Simulation summary

Calculations on ordered Sc0.75Al0.25N (space group I4/mmm, #139) (-1% biaxial strain in the (001) plane) with PBEsol yield a transverse speed of sound in a polycrystal of 6.303 km/s and an elastic Debye temperature of 949.5 K.
Calculations on PtS (space group P42/mmc) (-1.5% uniaxial strain along [001]) with PBEsol yield a transverse speed of sound in a polycrystal of 1.766 km/s and an elastic Debye temperature of 226.1 K.
With PBE, we obtain for Cd2TiSnO6 (space group R3, #146) a transverse speed of sound in a polycrystal of 2.598 km/s and an elastic Debye temperature of 371.4 K.
With PBEsol, we obtain for AlBN2 (space group R3m, #160) (-0.8% biaxial strain in the (0001) plane) a transverse speed of sound in a polycrystal of 6.604 km/s and an elastic Debye temperature of 1089 K.
Calculations on LuScP2O8 (space group I-4m2) with PBE yield a transverse speed of sound in a polycrystal of 3.764 km/s and an elastic Debye temperature of 555.5 K.
Calculations on Li7Zn (space group P-6m2, #187) with PET-OMAD-S (machine-learned potential) yield a transverse speed of sound in a polycrystal of 2.723 km/s and an elastic Debye temperature of 346.3 K.
With PBEsol, we obtain for Al3BN2P2 (space group P-4m2) (+0.8% uniaxial strain along [001]) a transverse speed of sound in a polycrystal of 5.638 km/s and an elastic Debye temperature of 794.4 K.
With WC, we obtain for ordered K0.5Na1.5O (space group Pn-3m, #224) a transverse speed of sound in a polycrystal of 2.633 km/s and an elastic Debye temperature of 345.8 K.
Calculations on Sr5CaN2Bi2 (space group I4/mmm) with PET-OMAD-S (machine-learned potential) yield a transverse speed of sound in a polycrystal of 2.718 km/s and an elastic Debye temperature of 297.2 K.
Calculations on TaMo (space group Pm-3m) with PET-OMAD-S (machine-learned potential) yield a transverse speed of sound in a polycrystal of 1.943 km/s and an elastic Debye temperature of 257.7 K.
With PBEsol, we obtain for α-GaN (+1.6% biaxial strain in the (11-20) plane) a transverse speed of sound in a polycrystal of 4.211 km/s and an elastic Debye temperature of 613.9 K. In experiments on unstrained GaN (P63mc), the transverse speed of sound is 4.444 km/s (single crystal, average of measured single-crystal elastic constants) and the Debye temperature is 600 K (298 K).
Calculations on NaYSe2 (space group R-3m, #166) (-0.8% biaxial strain in the (0001) plane) with PBEsol yield a transverse speed of sound in a polycrystal of 2.442 km/s and an elastic Debye temperature of 277.0 K.
Calculations on PbGe3O8 (space group Immm, #71) with PET-OMAD-S (machine-learned potential) yield a transverse speed of sound in a polycrystal of 3.261 km/s and an elastic Debye temperature of 495.2 K.
With PET-OMAD-S (machine-learned potential), we obtain for NbAsP (space group Cm, #8) a transverse speed of sound in a polycrystal of 3.515 km/s and an elastic Debye temperature of 454.4 K.
Calculations on Sn3PbTe4 (space group Pm-3m) with PBEsol yield a transverse speed of sound in a polycrystal of 2.066 km/s and an elastic Debye temperature of 216.0 K.
Calculations on ZB GaAs (-3% biaxial strain in the (001) plane) with PBEsol yield a transverse speed of sound in a polycrystal of 2.814 km/s and an elastic Debye temperature of 333.2 K. Measurements on unstrained GaAs (F-43m) find a transverse speed of sound of 3.35 km/s (single crystal, 300 K, piezoelectrically active shear mode) and a Debye temperature of 362 K (273.2 K, calorimetric).